crystal & theory & mean atomic volume [Å³/atom] & measured \\
\hline
Pt & r2SCAN & 15.3 & volume = 15.09 Å³/atom (diffraction) \\